Calculated properties

cesium silver bismuth chloride double perovskite (Fm-3m, No. 225) by r2SCAN -> formation enthalpy -1.59 eV/atom
CsGdCdSe3 (Cmcm, No. 63) by revPBE+D3 -> formation enthalpy -1.35 eV/atom
URu2Si2 (I4/mmm, No. 139) by BEEF-vdW -> formation enthalpy -0.74 eV/atom
cobalt triphosphide skutterudite by rVV10 -> formation enthalpy -0.45 eV/atom [measured: formation enthalpy -65 kcal/mol (298 K)]
BaSn2S5 (Pccn, No. 56) by r²SCAN, corrected for spin-orbit coupling -> formation enthalpy -1.01 eV/atom
monoclinic double perovskite Sr2InNbO6 by r²SCAN0 -> formation enthalpy -2.92 eV/atom
CaI2 (P-3m1) by BEEF-vdW, with its ensemble's spread -> formation enthalpy -1.69 eV/atom [measured: formation enthalpy -533 kJ/mol (298 K)]
BaTi5O11 (barium pentatitanate) (P21/c, No. 14) by revPBE+D3 -> formation enthalpy -3.00 eV/atom
NdPt2 (Fd-3m, No. 227) by AM05 -> formation enthalpy -1.03 eV/atom [measured: formation enthalpy -293.8 kJ/mol (powder, direct synthesis calorimetry)]
TaCl3 (C2/m) by LDA -> formation enthalpy -1.44 eV/atom [measured: TaCl3 (phase not stated): formation enthalpy -581.6 kJ/mol (298 K)]
Ba3Ho2P4S16 (Pbcn) by optB86b-vdW -> formation enthalpy -1.25 eV/atom
GdSi (gadolinium monosilicide) (Pnma, No. 62) by HSE06+D3 -> formation enthalpy -0.96 eV/atom